Task: estimate the r2SCAN+rVV10 result for hexagonal BaPtBi in P-6m2.
Answer: volume 30.7 Å³ per atom

Q: What does r²SCAN give for cubic ThPtBe in P213?
A: The energy of formation is -0.77 eV per atom.

Q: What does HSE06 give for LiPbLaSe3 in Imm2?
A: The calculated band gap is 2.34 eV.

When LiCrO2 (R-3m) is measured, the volume is 8.76 Å³/atom (diffraction).
Task: estimate the r2SCAN+U result for layered LiCrO2 in R-3m.
Answer: volume 8.7 Å³ per atom

Q: What does r2SCAN+rVV10 give for Ta7O15 in I-4m2?
A: The density is 9.14 g/cm³, the energy above competing phases is 99 meV/atom, the cohesive energy is 7.50 eV/atom and the states at Fermi level is 0.14 per eV per atom.

Q: What does r²SCAN give for PaIr3 in Pm-3m?
A: The net moment is 0.00 μB per atom.

Q: What does r²SCAN give for tetragonal Ba2HfSe4 in I4/mmm?
A: The electronic permittivity is 7.18.

Q: What does r2SCAN+rVV10 give for orthorhombic KNa2As in Pmmn?
A: The volume is 29.1 Å³ per atom.

Q: What does PBEsol give for orthorhombic LaNiAl4 in Cmcm (compare: mixture)?
A: The volume in PBEsol is 18.03 Å³ per atom and the formation energy in PBEsol is -0.540 eV per atom.

Q: What does r2SCAN, of the electrons alone, at long wavelengths give for trigonal Hg3HfTe2F6 in P-3m1?
A: The birefringence is 0.328 and the refractive index is 2.247.

Task: estimate the PBEsol result for monoclinic ScGaO3 in C2/m (temperature: 300).
Answer: lattice thermal conductivity in its best direction at 300 K by the Boltzmann equation in PBEsol 27.97 W/(m K), lattice thermal conductivity in its worst direction at 300 K by the Boltzmann equation in PBEsol 13.67 W/(m K), ratio of the best direction's lattice thermal conductivity to the worst's at 300 K by the Boltzmann equation in PBEsol 2.05, mean lattice thermal conductivity with one isotope of each element at 300 K by the Boltzmann equation in PBEsol 19.14 W/(m K), mean width of the phonons, as a share of their frequency, at 300 K by the Boltzmann equation in PBEsol 1.1 % and free path beyond which half of the heat is carried at 300 K by the Boltzmann equation in PBEsol 54.6 nm

Task: estimate the HSE06 result for monoclinic MgZn3Ti2O8 in C2/m.
Answer: calculated band gap 3.23 eV

In the lab, H2O (ice, P63/mmc) shows a formation enthalpy of -292.72 kJ/mol (298 K).
Q: What does r2SCAN+rVV10 give for H2O in Cmcm?
A: The energy of formation is -1.00 eV per atom.

Q: What does r²SCAN give for tetragonal Pt5GeP in P4/mmm?
A: The density is 16.72 g/cm³, the energy above competing phases is 104 meV/atom, the cohesive energy is 5.40 eV/atom and the states at Fermi level is 0.39 per eV per atom.

Task: estimate the an independent-particle absorption spectrum (r2SCAN+rVV10, shifted to HSE06's gap) result for MgP4 in P21/c.
Answer: birefringence at 589 nm 0.373, refractive index at 589 nm 3.40 and calculated height of the onset of absorption above the band gap 0.66 eV

Task: estimate the r2SCAN+rVV10 result for tetragonal Lu5Hg2N5 in I4/mmm.
Answer: net moment 0.00 μB per atom

Q: What does r2SCAN+rVV10 give for Hg3O in C2/m (no spin)?
A: The density is 12.52 g/cm³, the cohesive energy is 1.44 eV/atom and the states at Fermi level is 0.146 per eV per atom.

In experiments on Ag10Te4Br3 (Cmcm), the volume is 24.45 Å³/atom (293 K, diffraction).
Q: What does r2SCAN, at 300 K with vibrations give for Ag10Te4Br3 in Cmcm?
A: The volume at 300 K with vibrations by r2SCAN is 25.48 Å³ per atom.

Q: What does r2SCAN+D4 give for Ta2BSe2 in P-3m1?
A: The energy of formation is -0.92 eV per atom.

Task: estimate the PBEsol result for orthorhombic HfTi2O in Cmmm.
Answer: calculated band gap 0.00 eV

Q: What does r²SCAN give for monoclinic RbKCu2H4 in P2/c?
A: The volume is 16.6 Å³ per atom.

Q: What does LDA give for GdIr2Si2 in P4/nmm?
A: The depth of absorption at 30.4 nm by TDDFT is 17.7 nm, the depth of absorption at 58.4 nm by TDDFT is 10.0 nm, the reflectance at 30.4 nm by TDDFT is 1.39 % and the reflectance at 58.4 nm by TDDFT is 11.9 %.

Q: What does r2SCAN+rVV10 give for tetragonal BaCd2Pb2 in I4/mmm?
A: The energy of formation is -0.38 eV per atom.

Q: What does anisotropic Eliashberg theory in PBEsol give for rhombohedral PtCuBe4 in R3m?
A: The superconducting temperature by anisotropic Eliashberg theory is 5.0 K.